Calculated properties

formula & symmetry & case & method & remark & result & expt. \\
\hline
rhombohedral Fe$_3$InRh$_2$O$_9$ (iron indium rhodium oxide) & R-3c & - & r²SCAN+U & - & average volume per atom 11.1 Å3/atom & - \\
zincblende SrO & F-43m & - & r²SCAN+rVV10 & - & average volume per atom 21.6 Å3/atom & SrO (Fm-3m): volume = 17.19 Å³/atom (298 K, diffraction) \\
Ba3RhSe5 & P-62c & - & DFT (r2SCAN) & - & enthalpy of formation -1.67 eV atom⁻¹ & - \\
MgRu5 & C2/m & - & DFT (r2SCAN) & - & volumetric mass density 10.22 g/cc; ΔE vs. competing phases 74 meV/atom; energy of cohesion 5.50 eV atom⁻¹; electronic density of states at the Fermi level N(E$_F$) 0.75 per eV per atom & - \\
tetragonal AuCuAgRb$_4$F$_{11}$ & P4$_2$/mmc & - & r²SCAN+U & - & calculated band gap 0.55 eV & - \\
hexagonal TiV$_3$N$_4$ (titanium vanadium nitride) & P6$_3$/mmc & - & DFT (r2SCAN) & - & average volume per atom 8.8 Å3/atom & - \\
PdBi & P63/mmc & no spin & r²SCAN+rVV10 & - & average volume per atom 23.6 Å3/atom & PdBi (Cmc21): volume = 20.90 Å³/atom (diffraction) \\
monoclinic RuRhInSb$_4$ (ruthenium rhodium indium antimonide) & Pc & - & r²SCAN+rVV10 & - & enthalpy of formation -0.33 eV atom⁻¹ & - \\
monoclinic Cr-Pt compound CrPt(11-1) slab & C2/m & - & DFT (r2SCAN) & - & work function 4.74 eV & - \\
hexagonal ThFeRu$_2$B$_2$ (thorium iron ruthenium boride) & P-6m2 & - & DFT (r2SCAN) & - & calculated band gap 0.00 eV & - \\
orthorhombic InMg$_2$SbN$_4$ & Pmn2$_1$ & - & r²SCANh & - & enthalpy of formation -0.44 eV atom⁻¹ & - \\
crocoite (CrPbO$_4$) & - & (110) face & DD-RSH-CAM, as a correction to r²SCAN+rVV10 & - & ionisation energy (DD-RSH-CAM) 8.40 eV; E$_{vac}$ − E$_{CBM}$ (DD-RSH-CAM) 4.81 eV & - \\
monoclinic LuIrO$_4$ (lutetium iridium oxide) & P2$_1$/c & - & hybrid DFT (HSE06) & - & average volume per atom 11.8 Å3/atom & - \\
tetragonal ZrSn$_2$O$_4$ (zirconium tin oxide) & I4/mmm & scheme: MBD-FI, parts: layers & HSE06 without dispersion (on r²SCAN+rVV10's structures) & - & exfoliation energy E$_{exf}$ at the HSE06 level with no vdW term 8.8 meV/Å² & - \\
monoclinic TiTeF$_8$ & P2$_1$ & - & r²SCAN+rVV10 & - & calculated band gap 4.59 eV & - \\
monoclinic In$_3$NbS$_6$ (indium niobium sulfide) & C2/m & - & r²SCAN+rVV10 & - & volumetric mass density 4.65 g/cc; ΔE vs. competing phases 133 meV/atom; energy of cohesion 4.10 eV atom⁻¹; electronic density of states at the Fermi level N(E$_F$) 0.19 per eV per atom & - \\
orthorhombic B$_2$CO & Pmn2$_1$ & - & DFT (r2SCAN) & - & volumetric mass density 2.86 g/cc; ΔE vs. competing phases 120 meV/atom; energy of cohesion 6.71 eV atom⁻¹ & - \\
tetragonal FeS (iron sulfide) & I-4m2 & - & r²SCAN+rVV10 & - & calculated minimum direct energy gap 0.40 eV & FeS (P-62c): band gap = 0.1 eV (p-type) \\
hexagonal VMo$_3$S$_8$ (vanadium molybdenum sulfide) & P-6m2 & - & DFT (r2SCAN) & - & enthalpy of formation -0.99 eV atom⁻¹ & - \\
Mo₂NbSc & Fm3̄m, no. 225 & - & DFT (r2SCAN) & the magnetic order is undecided & maximum local magnetic moment 0.19 μ_B; J$_s$ 0.08 T; abs(P(E$_F$)) 10 %; energy by which FM order is favored over the best competing order 1 meV per magnetic atom & - \\
monoclinic W$_4$Ge$_3$ (tungsten germanide) & P2$_1$/m & - & DFT (r2SCAN) & - & enthalpy of formation 0.14 eV atom⁻¹ & - \\
orthorhombic Na$_2$Cu$_3$O$_4$ (sodium copper oxide) & Pnma & - & DFT (r2SCAN) & - & B$_0$ 44 GPa & - \\
rhombohedral MnFeO$_3$ (manganese iron oxide) & R3 & (0001) face & DFT (r2SCAN) & may be polar & E$_{surf}$ 1.06 J/m2 & - \\
monoclinic Sc$_2$BeSiO$_6$(11-2) slab & P2$_1$/c & - & DFT (r2SCAN) & perhaps lowered by a distortion & E$_{surf}$ 0.86 J/m2 & - \\
tetragonal Ti-Mo-In compound TiMo$_2$In & P4mm & - & DFT (r2SCAN) & - & total magnetic moment per atom 0.00 μB per atom & - \\
Nb2SiO7 & P21 & no spin & r²SCAN+rVV10 & - & volumetric mass density 4.09 g/cc; energy of cohesion 6.77 eV atom⁻¹ & - \\
orthorhombic Ti$_4$VCo$_2$B$_{12}$ (titanium vanadium cobalt boride) & Immm & - & DFT (r2SCAN) & - & average volume per atom 8.2 Å3/atom & - \\
RuScPb₂O₆ & C2/m, no. 12 & - & DFT (r2SCAN) & - & total magnetic moment per atom 0.00 μB per atom & - \\
rhombohedral FeCuSb (iron copper antimonide) & R3m & - & DFT (r2SCAN) & - & maximum local magnetic moment 3.09 μ_B; J$_s$ 0.00 T; abs(P(E$_F$)) 0.00 %; energy by which FM order is favored over the best competing order -119 meV per magnetic atom & FeCuSb (P4/nmm): ordered moment = 1.5 μB (for Fe, neutron powder diffraction), saturation moment per atom = 0.5667 μB (polycrystal, 2 K, SQUID magnetometry) \\
monoclinic MnTiTe$_2$ (manganese titanium telluride) & Pc & - & r²SCAN+rVV10 & - & maximum local magnetic moment 4.13 μ_B; J$_s$ 0.00 T; energy by which FM order is favored over the best competing order -20.4 meV per magnetic atom & - \\
tetragonal Sr$_9$LaNi$_5$O$_{20}$ (strontium lanthanum nickel oxide) & I4 & - & r²SCAN+U & - & B$_0$ 121 GPa & - \\
triclinic VSi$_{19}$CN$_{29}$H$_{10}$ & P1 & - & DFT (r2SCAN) & - & B$_0$ 109 GPa & - \\